Calculated properties

Crystal & Symmetry & Case & observed & Theory & Remark & Result \\
\hline
MoO₉Re₂ & Cmmm, no. 65 & - & - & DFT-PBEsol & doubtful & average nearest-neighbor distance ⟨dNN⟩ 1.869 Å \\
chalcopyrite ZnSiAs2 & I-42d & -1% biaxial strain in the (100) plane & unstrained ZnSiAs2 (I-42d): electronic permittivity = 10.475 (along c), refractive index = 3.1 (experimental value quoted from a compilation) & DFT-PBEsol & doubtful & ε∞ (isotropic average) 12.93; long-wavelength index of refraction (isotropic average) 3.595 \\